Ba2Zr6BCl17 (I4/m): calculated and measured properties

Lattice constant c. Calculations give 9.863 Å with DFT-PBEsol. Experiment gives 9.881 Å (diffraction).

Volume. Calculations give 26.12 Å³/atom with PET-MAD-S 1.6 (machine-learned potential), 25.25 Å³/atom with MACE-MPA-0+D3(BJ) (machine-learned potential), 24.74 Å³/atom with r2SCAN+rVV10 and 24.83 Å³/atom with DFT-PBEsol. In the lab it is 25.01 Å³/atom (diffraction).

Lattice constant a. Calculations give 11.49 Å with DFT-PBEsol. In the lab it is 11.473 Å (diffraction).